Computed values

Cu2SiSe3 (Cmc21) | PET-OMAD-S (machine-learned potential) | shear modulus (VRH average): 29.26 GPa | Young's modulus (Voigt–Reuss–Hill average): 77.18 GPa | VRH Poisson's ratio: 0.319 | longitudinal acoustic velocity (polycrystalline average): 4.535 km s⁻¹ | transverse sound velocity v_t of the polycrystalline aggregate: 2.338 km s⁻¹ | θ_D^el: 285.8 K
CoCu7 (Fm-3m) | r²SCAN (remark: not the ground state) | lowest q = 0 optical phonon frequency ν_opt (minus sign if imaginary): 118.0 1/cm
Zr2Cu4Se3S3 (Cm) | r²SCAN | d_min(S–first shell): 2.250 Å | longest S–neighbour distance in the first coordination sphere: 2.812 Å
CsNO3 (cesium nitrate) (R32) | GGA-PBEsol | lowest q = 0 optical phonon frequency ν_opt (minus sign if imaginary): -53.60 1/cm | average electronic part of the relative permittivity: 2.122 | polarization-averaged long-wavelength refractive index: 1.457 | linear birefringence (e-ray index minus o-ray index): -0.161; vs expt.: CsNO3 (hexagonal, P31): refractive index 1.55
AuAgS (P2_1/m), -2% biaxial strain in the (100) plane | r2SCANh | calculated band gap E_g: 0.88 eV
2H-cuprous aluminate | SCAN | volume: 9.9 Å^3/atom; vs expt.: volume 9.99 Å³/atom (diffraction)
Zn4Co3Rh (P4/mmm), on the lattice of RhPt3Zn4 | GGA-PBEsol | average distance from each atom to its closest neighbor: 2.598 Å | mean distance between the cobalt site and the 8 closest atoms: 2.602 Å
Pt8Ta (I4/mmm), -1.6% uniaxial strain along [100] | vdW-DF2 | density of states within about 0.2 eV of the Fermi energy: 1.021 states/eV per atom | strain energy E_s: 2.271 meV atom⁻¹ | applied uniaxial stress (σ > 0 for tension): -2.593 GPa
ScRbSe2 (R-3m) | SevenNet-l3i5 (machine-learned potential) | enthalpy of formation: -1.60 eV per atom
InWO4 (Cmmm) | LDA | volume: 11.8 Å^3/atom
MoW (P2_1/m) | GGA-PBEsol | calculated band gap E_g: 0.00 eV
SrGa2O4 (strontium gallate) (C2), on the lattice of SrAl2O4 | DD-RSH-CAM | calculated direct band gap: 6.925 eV
ZrCaSb2 (R3m) | MS0 | enthalpy of formation: -0.79 eV per atom
Cu3Pd2 (C2/m) | HSE | lowest q = 0 optical phonon frequency ν_opt (minus sign if imaginary): 129.0 1/cm
Ni2Mo3V3 (R32) | GGA-PBEsol | density of states within about 0.2 eV of the Fermi energy: 1.477 states/eV per atom | spin polarisation near the Fermi level: 1.11 % | maximum site-projected spin moment: 0.044 Bohr magnetons
wolframite-type magnesium tungsten oxide, +2% biaxial strain in the (001) plane, other dimensions held | GGA-PBEsol (remark: without LO-TO splitting) | highest-frequency Γ mode without LO–TO splitting: 878 1/cm; vs expt.: unstrained MgWO4 (wolframite, P2/c): highest zone-centre phonon 916.8 cm⁻¹ (single crystal, Raman scattering)
GaZn2PdBa (Imm2), at 2 GPa | r2SCAN+SOC | calculated band gap E_g: 0.00 eV
Ti2NiAl9 (P-1) | HSE | density of states within about 0.4 eV of the Fermi energy: 0.339 states/eV per atom | frequency of the highest optical mode at Γ in the computed cell: 414.6 1/cm
AgW5 (Cmmm), -2% biaxial strain in the (001) plane | EAM (force field) | volume: 16.0 Å^3/atom
InTe (Fm-3m), -2.4% biaxial strain in the (111) plane | MACE-MPA-0 (machine-learned potential) | lowest q = 0 optical phonon frequency ν_opt (minus sign if imaginary): 72.62 1/cm
half-Heusler PtTiGe (F-43m), +1.6% biaxial strain in the (001) plane | PET-OMat-S (machine-learned potential) | strain energy E_s: 4.663 meV atom⁻¹ | mean in-plane stress σ_∥ (positive = tensile): 2.639 GPa
orthorhombic lanthanum tantalate | optB86b-vdW | calculated direct band gap: 3.632 eV
Cu2GeS3 (copper germanium sulfide) (Imm2), -0.75% uniaxial strain along [010] | GGA-PBEsol | volume: 17.9 Å^3/atom
PbZn2SeS3 (Cm), on the lattice of Zn2SnSeS3 | GGA-PBEsol | calculated direct band gap: 0.168 eV
Au4Si (I-42m) | r²SCAN | bulk resistivity × MFP, c direction: 34.86 10⁻¹⁶ Ω m²
MgZr3 (Pm-3m) | GGA-PBEsol | volume: 21.5 Å^3/atom
RbLiSe (P4/nmm) | rev-vdW-DF2 | volume: 26.2 Å^3/atom
NaN3 (P4/mmm) | GGA-PBEsol | enthalpy of formation: -0.09 eV per atom; vs expt.: NaN3 (R-3m): formation enthalpy 21.7 kJ/mol, or 0.0562 eV/atom (298.15 K)
Ca2Na2AsP (P-4m2) | GGA-PBEsol | average electronic part of the relative permittivity: 6.313 | polarization-averaged long-wavelength refractive index: 2.513 | linear birefringence (e-ray index minus o-ray index): 0.002
AlCuRu2 (Pmmm) | GGA-PBEsol | density of states within about 0.2 eV of the Fermi energy: 1.345 states/eV per atom | ⟨v_F⟩: 3.287 10⁵ m/s | shear modulus (VRH average): 97.49 GPa | Young's modulus (Voigt–Reuss–Hill average): 256.3 GPa | VRH Poisson's ratio: 0.314 | longitudinal acoustic velocity (polycrystalline average): 6.171 km s⁻¹
Cu6Pt3NiCo2 (C2/m) | r2SCAN+rVV10 (remark: doubtful: it includes the strain energy of another functional's geometry) | formation energy referenced to the R-3m phases of CoPtCu2 and NiPtCu2: 8.599 meV atom⁻¹
Ga2Sb (P6_3/mmc), +2.4% uniaxial strain along [0001] | PET-OMAD-S (machine-learned potential) (remark: without LO-TO splitting) | highest-frequency Γ mode without LO–TO splitting: 133 1/cm